DFT results

Experiment gives BaO (Fm-3m) a band gap of 4.2 eV (single crystal). Calculations on NiAs-type BaO (P63/mmc) with HSE06 yield a calculated largest eigenvalue gap in the neighborhood of the Fermi level of 3.807 eV and a calculated HOMO-LUMO energy gap ΔE$_{HL}$ of 3.807 eV. With PBEsol, we obtain for neutral Ta on the Al site (site 2 of 2) in monoclinic Al$_2$TaNbO$_8$ (C2) (24-atom supercell) (remark: doubtful: the moment doesn't fit the electron count, so bands are partly filled on this k-mesh) a calculated largest eigenvalue gap in the neighborhood of the Fermi level of 2.671 eV and a calculated HOMO-LUMO energy gap ΔE$_{HL}$ of 0.000 eV. With HSE06, we obtain for a neutral S vacancy in Zn4S2SeTe (P-4m2) (32-atom cell) a calculated largest eigenvalue gap in the neighborhood of the Fermi level of 2.111 eV and a calculated HOMO-LUMO energy gap ΔE$_{HL}$ of 2.111 eV. With r2SCAN+D3(BJ)-ATM, we obtain for monoclinic Y$_2$Sc$_4$O$_9$ (Cm) a calculated largest eigenvalue gap in the neighborhood of the Fermi level of 4.163 eV and a calculated HOMO-LUMO energy gap ΔE$_{HL}$ of 4.163 eV. With HSE06, we obtain for a neutral Ga vacancy (site 4 of 6) in monoclinic Ga$_6$Al$_2$NP$_7$ (Pm) (32-atom supercell) (remark: doubtful) a calculated largest eigenvalue gap in the neighborhood of the Fermi level of 0.663 eV and a total spin moment per cell of 1 μ_B. With PBEsol, we obtain for orthorhombic Ag$_3$PSe$_4$ (Pmn2$_1$) a calculated largest eigenvalue gap in the neighborhood of the Fermi level of 0.340 eV and a calculated HOMO-LUMO energy gap ΔE$_{HL}$ of 0.340 eV. Calculations on a neutral Ca vacancy in CaZnO2 (Pnma) (32-atom cell) with DD-RSH-CAM (remark: doubtful: the moment doesn't fit the electron count, so bands are partly filled on this k-mesh) yield a calculated largest eigenvalue gap in the neighborhood of the Fermi level of 2.869 eV, a calculated HOMO-LUMO energy gap ΔE$_{HL}$ of 0.000 eV, a total spin moment per cell of 1 μ_B and a maximum spin magnetic moment on a single atom of 0.392 μ_B. Calculations on a neutral Cd vacancy (site 1 of 3) in Cd3Zn2S4Te (Imm2) (30-atom cell) with HSE06 yield a calculated largest eigenvalue gap in the neighborhood of the Fermi level of 1.605 eV and a calculated HOMO-LUMO energy gap ΔE$_{HL}$ of 1.605 eV. Experiment gives GeS0.25Se0.75 (alloy, Pnma) a band gap of 1.27 eV (nanostructure, diffuse reflectance). Calculations on Ge4SSe3 (Pc) with HSE06 yield a calculated largest eigenvalue gap in the neighborhood of the Fermi level of 1.454 eV and a calculated HOMO-LUMO energy gap ΔE$_{HL}$ of 1.454 eV. Experimentally, GaTe (P63/mmc) has a smallest direct gap of 1.45 eV (film, optical transmission). Calculations on hexagonal gallium telluride (P6$_3$/mmc) with HSE06+D3(BJ) yield a calculated largest eigenvalue gap in the neighborhood of the Fermi level of 0.599 eV and a calculated HOMO-LUMO energy gap ΔE$_{HL}$ of 0.599 eV. Calculations on neutral Ga on the In site in rhombohedral Mg$_2$In$_3$GaO$_8$ (R-3m) (56-atom supercell) with HSE06 yield a calculated largest eigenvalue gap in the neighborhood of the Fermi level of 3.628 eV and a calculated HOMO-LUMO energy gap ΔE$_{HL}$ of 3.628 eV. Calculations on Cl incorporated on the O sublattice in hexagonal BaMnCO$_3$F$_2$ (P6$_3$/m) (1 in every 18 substituted) with HSE06 yield a calculated largest eigenvalue gap in the neighborhood of the Fermi level of 3.444 eV, a calculated HOMO-LUMO energy gap ΔE$_{HL}$ of 3.444 eV, a total spin moment per cell of 29 μ_B and a maximum spin magnetic moment on a single atom of 4.382 μ_B. Calculations on tetragonal MgZnSi$_2$P$_4$ (I-4) with GW (G₀W₀@HSE06) yield a calculated largest eigenvalue gap in the neighborhood of the Fermi level of 2.181 eV and a calculated HOMO-LUMO energy gap ΔE$_{HL}$ of 2.181 eV. Calculations on NaLiPo (P4/nmm) with mBJ yield a calculated largest eigenvalue gap in the neighborhood of the Fermi level of 2.396 eV and a calculated HOMO-LUMO energy gap ΔE$_{HL}$ of 2.396 eV. With B1WC, we obtain for Ge substituting for Sn (next to 4 S and 2 Se) in Pb2Sn2S3Se (Pm) (1 in 8) (remark: doubtful) a calculated largest eigenvalue gap in the neighborhood of the Fermi level of 0.391 eV and a calculated HOMO-LUMO energy gap ΔE$_{HL}$ of 0.391 eV. Calculations on Zr incorporated on the Bi sublattice in rhombohedral Bi$_6$TeO$_{12}$ (R-3) (1 in every 12 substituted) with HSE06 yield a calculated largest eigenvalue gap in the neighborhood of the Fermi level of 1.454 eV, a calculated HOMO-LUMO energy gap ΔE$_{HL}$ of 1.454 eV, a total spin moment per cell of 1 μ_B and a maximum spin magnetic moment on a single atom of 0.158 μ_B. Experiment gives Cs2SnBr4I2 (alloy, Fm-3m) a band gap of 1.63 eV (film, from diffuse reflectance spectra). Calculations on neutral I on the Br site in tetragonal Cs$_2$SnBr$_4$I$_2$ (I4/mmm) (36-atom supercell) with DD-r2SCANH (remark: doubtful) yield a calculated largest eigenvalue gap in the neighborhood of the Fermi level of 2.633 eV. Experiment gives undoped Cu3V2O8 (P-1) a band gap of 2.18 eV (powder, diffuse reflectance). Calculations on Be incorporated on the Cu sublattice (5-fold site) in alpha-copper(II) orthovanadate (1 in every 6 substituted) with HISS (remark: doubtful: the cell isn't fully relaxed) yield a calculated largest eigenvalue gap in the neighborhood of the Fermi level of 3.886 eV, a calculated HOMO-LUMO energy gap ΔE$_{HL}$ of 3.886 eV, a total spin moment per cell of 5 μ_B and a maximum spin magnetic moment on a single atom of 0.820 μ_B. In the lab, undoped GaN (adamantine) shows a band gap of 3.4 eV (300 K). Calculations on Al substituting for Ga in rock-salt GaN (Fm-3m) (12.5% Al) with HSE06 yield a calculated largest eigenvalue gap in the neighborhood of the Fermi level of 2.128 eV and a calculated HOMO-LUMO energy gap ΔE$_{HL}$ of 2.128 eV. Calculations on S incorporated on the O sublattice (next to 4 Lu) in rhombohedral Lu$_6$WO$_{12}$ (R-3) (dopant: S, 4.17%) with PBEsol yield a calculated largest eigenvalue gap in the neighborhood of the Fermi level of 2.122 eV and a calculated HOMO-LUMO energy gap ΔE$_{HL}$ of 2.122 eV. With HSE06, we obtain for a neutral Au vacancy in tetragonal AuGaTe$_2$ (I-42d) (32-atom supercell) a calculated largest eigenvalue gap in the neighborhood of the Fermi level of 0.539 eV and a calculated HOMO-LUMO energy gap ΔE$_{HL}$ of 0.000 eV. Measurements on undoped CuGaTe2 (chalcopyrite, I-42d) find a band gap of 1.24 eV. With HSE06, we obtain for In incorporated on the Cu sublattice in chalcopyrite copper gallium telluride (1 in every 8 substituted) a calculated largest eigenvalue gap in the neighborhood of the Fermi level of 0.796 eV and a calculated HOMO-LUMO energy gap ΔE$_{HL}$ of 0.000 eV. Calculations on neutral Al on the In site (site 2 of 2) in monoclinic In$_2$Al$_3$BAs$_6$ (Cm) (36-atom supercell) with HSE06 yield a calculated largest eigenvalue gap in the neighborhood of the Fermi level of 1.200 eV and a calculated HOMO-LUMO energy gap ΔE$_{HL}$ of 1.200 eV. When ScCuO2 (phase not stated) is measured, the optical gap is 3.3 eV. With HISS, we obtain for 2H-ScCuO$_2$ a calculated largest eigenvalue gap in the neighborhood of the Fermi level of 4.323 eV and a calculated HOMO-LUMO energy gap ΔE$_{HL}$ of 4.323 eV. With HSE06, we obtain for Mg substituting for Zn in RbLiZnO2 (C2/m) (1 in 6) a calculated largest eigenvalue gap in the neighborhood of the Fermi level of 3.987 eV and a calculated HOMO-LUMO energy gap ΔE$_{HL}$ of 3.987 eV. Calculations on a neutral Ar interstitial defect in monoclinic BaPtAs$_2$O$_8$ (C2/m) (36-atom supercell) with r2SCAN yield a calculated largest eigenvalue gap in the neighborhood of the Fermi level of 2.028 eV and a calculated HOMO-LUMO energy gap ΔE$_{HL}$ of 2.028 eV. Calculations on a 2D sheet of SbSeO with mBEEF yield a calculated largest eigenvalue gap in the neighborhood of the Fermi level of 1.734 eV and a calculated HOMO-LUMO energy gap ΔE$_{HL}$ of 1.734 eV. Calculations on trigonal Mg$_2$Cd$_4$S$_3$Se$_3$ (P3m1) with HSE06 yield a calculated largest eigenvalue gap in the neighborhood of the Fermi level of 2.037 eV and a calculated HOMO-LUMO energy gap ΔE$_{HL}$ of 2.037 eV. Calculations on a neutral Cd vacancy (next to 1 S and 3 Te) in MgCd3STe3 (R3m) (32-atom cell) with HSE06 (remark: doubtful: the moment doesn't fit the electron count, so bands are partly filled on this k-mesh) yield a calculated largest eigenvalue gap in the neighborhood of the Fermi level of 0.930 eV, a calculated HOMO-LUMO energy gap ΔE$_{HL}$ of 0.000 eV, a total spin moment per cell of 1.5 μ_B and a maximum spin magnetic moment on a single atom of 0.238 μ_B. With r2SCAN+D3(BJ), we obtain for I substituting for Se (next to 6 Bi) in Bi5SbSe2Te7 (P1) (1 in 4) a calculated largest eigenvalue gap in the neighborhood of the Fermi level of 0.346 eV and a calculated HOMO-LUMO energy gap ΔE$_{HL}$ of 0.000 eV. With DD-r2SCANH, we obtain for P incorporated on the O sublattice in cubic Ba$_2$SrSeO$_6$ (Fm-3m) (1 in every 24 substituted) (remark: doubtful: the run may have ended in a false, metastable or unconverged electronic or spin state) a calculated largest eigenvalue gap in the neighborhood of the Fermi level of 2.797 eV, a calculated HOMO-LUMO energy gap ΔE$_{HL}$ of 0.000 eV and a maximum spin magnetic moment on a single atom of 0.402 μ_B. In experiments on undoped GeO2 (rutile, P42/mnm), the band gap is 4.6 eV. With r2SCAN+D3(BJ), we obtain for Li incorporated on the Ge sublattice in argutite (germanium dioxide) (1 in every 8 substituted) a calculated largest eigenvalue gap in the neighborhood of the Fermi level of 2.438 eV and a calculated HOMO-LUMO energy gap ΔE$_{HL}$ of 0.000 eV.